AuRhGeS4 (space group Imma) by MACE-MPA-0 (machine-learned potential) → formation energy -0.27 eV atom⁻¹
Co3PtNi2 (space group P2/m), +0.75% uniaxial strain along [010] by HSE06 → calculated electronic band gap 0.00 eV
ClHgI3In2Pb (space group P1, No. 1), ordered P1 structure with 40% unlike-atom pairs by PBEsol → directional harmonic mean hole mass ⟨1/mh*⟩⁻¹ 0.479 m0, energy difference ΔE with respect to the Cm arrangement having 42% dissimilar-atom pairs 9.292 meV atom⁻¹
IrMo3Rh4 (space group Cmm2, No. 35) by OFR2 → atomic volume 14.3 Å3/atom
ordered ZnPbAs1.5P0.5 (space group C2, No. 5) by PET-OMat-S (machine-learned potential) → K0 49 GPa
B-tantalum pentoxide by PBEsol → atomic volume 12.0 Å3/atom [experimental value: Ta2O5 (Pmmm): volume = 12.73 Å³/atom (diffraction)]
BaNiPdP4 (space group I-4m2), -1.5% uniaxial strain along [100], other dimensions held by HSEsol → density of electronic states g(E) within roughly 0.2 eV on either side of the Fermi level 0.230 states/eV per atom, E_strained − E_unstrained 2.157 meV atom⁻¹, axial stress under uniaxial loading (tensile positive) -2.367 GPa
Hg5MgS6 (space group R32, No. 155), at the lattice parameters of MgHg5Se6 by PBEsol → calculated electronic band gap 0.00 eV
Sr5N2Se2 (space group C2/m), +1.5% biaxial strain in the (001) plane by r²SCAN → directional harmonic mean hole mass ⟨1/mh*⟩⁻¹ 1.662 m0, E_strained − E_unstrained 3.625 meV atom⁻¹, average in-plane stress (σxx + σyy)/2 (tensile > 0) 1.492 GPa
AgCuF8Ti (space group P3m1, No. 156), at p = 4 GPa by r²SCAN (remark: doubtful) → total magnetic moment per atom 0.09 μ_B/atom
Ni3S4Zn (space group P-43m, No. 215) by r²SCAN → calculated electronic band gap 0.00 eV
Au4Ni3 (space group I4/mmm, No. 139), -2.4% axial strain in the [100] direction by PBEsol → density of electronic states g(E) within roughly 0.2 eV on either side of the Fermi level 0.961 states/eV per atom, electron spin polarization in an energy window around EF -39.40 %, maximum spin magnetic moment on a single atom 0.504 Bohr magnetons, E_strained − E_unstrained 1.198 meV atom⁻¹, axial stress under uniaxial loading (tensile positive) -1.348 GPa
H16O5Si10 (space group P1, No. 1), at p = 2 GPa by DD-r2SCANH → calculated smallest direct gap 5.324 eV
ordered In0.625Ga0.375Se (space group P3m1, No. 156) by LDA (remark: doubtful: the gap is so narrow that the bands may be inverted) → electron effective mass m* 0.07 m0
FScSe (space group C2/m, No. 12) by PBEsol → directional harmonic mean hole mass ⟨1/mh*⟩⁻¹ 0.716 m0
Hg2Mn2STe3 (space group Pmmm) by r²SCAN → ρ_calc 7.587 g/cm³, avg. NN distance rNN 2.827 Å, lattice parameter a 4.066 Å, b 5.999 Å, c 8.308 Å, average Mn-site bond length (6 nearest neighbors) 2.946 Å
HgSeTe2Zn2 (space group P3m1, No. 156) by r²SCAN → ρ_calc 6.390 g/cm³, avg. NN distance rNN 2.621 Å, lattice parameter a 4.322 Å, c 10.69 Å, average Hg-site bond length (4 nearest neighbors) 2.746 Å
K2TaAlO6 (space group I4/mmm) by r2SCAN+D3(BJ)-ATM+SOC → density of electronic states g(E) within roughly 0.4 eV on either side of the Fermi level 0.666 states/eV per atom
Pt2Te (space group P6_3/mmc, No. 194) by MS0 → atomic volume 18.9 Å3/atom
β-krypton difluoride, at p = 1 GPa by rev-vdW-DF2 → atomic volume 18.9 Å3/atom
IrLaO6Sb (space group P312, No. 149) by MS1 → total magnetic moment per atom 0.11 μ_B/atom
Ag5Y (space group C2/m, No. 12) by SevenNet-0 (machine-learned potential) → Voigt–Reuss–Hill shear modulus 17.54 GPa, Hill-averaged Young's modulus 48.70 GPa, ν (Hill average) 0.388, longitudinal acoustic velocity (polycrystalline average) 3.325 km/s, vt (polycrystal) 1.421 km/s, elastic-constant Debye temperature TD 176.1 K
L11 CuPt (space group R-3m, No. 166), -1% axial strain in the [11-20] direction by AM05 → density of electronic states g(E) within roughly 0.2 eV on either side of the Fermi level 0.436 states/eV per atom, average electron speed at the Fermi level 7.267 10⁵ m/s
TiSn2SSe5 (space group P3m1) by SCAN (remark: doubtful: it includes the strain energy of another functional's geometry) → formation energy -0.66 eV atom⁻¹